Calculated properties

With DFT-r2SCAN, we obtain for the (12-32) rhombohedral V8Ga surface (R-3) a WF of 3.67 eV. Calculations on PbSb2O6-type CaSb2O6 with DFT-r2SCAN yield an average volume per atom of 13.4 Å^3/atom. In experiments on CaSb2O6 (P-31m), the volume is 13.27 Å³/atom (294 K, diffraction). With r2SCAN+U, we obtain for SmVO3 (Pnma) a bulk modulus of 198 GPa. Calculations on Ba2Sr(BO3)2 (C2/m) with DFT-r2SCAN yield a net magnetic moment μ of 0.00 Bohr magnetons per atom.